Benchmark for Zr2N2S (P63/mmc)

Lattice constant a
- calculated, DFT (LDA): 3.571 Å
- calculated, DFT (PBEsol): 3.594 Å
- calculated, DFT (PBE): 3.619 Å
- calculated, DFT (r2SCAN): 3.617 Å
- lab: 3.602 Å (powder, diffraction)
- lab: 3.611 Å (diffraction)

Lattice constant c
- calculated, DFT (LDA): 12.62 Å
- calculated, DFT (r2SCAN): 12.87 Å
- calculated, DFT (PBEsol): 12.71 Å
- lab: 12.817 Å (powder, diffraction)
- lab: 12.818 Å (diffraction)

Volume
- calculated, PET-MAD-S 1.6+D3(BJ) (machine-learned potential): 14.42 Å³/atom
- calculated, DFT (PBEsol): 14.22 Å³/atom
- calculated, vdW-DF3-opt2: 14.44 Å³/atom
- calculated, r2SCAN+rVV10: 14.48 Å³/atom
- calculated, PET-OMAD-S (machine-learned potential): 14.22 Å³/atom
- calculated, DFT (r2SCAN): 14.58 Å³/atom
- calculated, DFT (PBE): 14.67 Å³/atom
- calculated, PET-MAD-S 1.6 (machine-learned potential): 14.6 Å³/atom
- calculated, hybrid DFT (HSE06): 14.4 Å³/atom
- calculated, DFT (LDA): 13.94 Å³/atom
- calculated, r2SCANh: 14.51 Å³/atom
- lab: 14.47 Å³/atom (diffraction)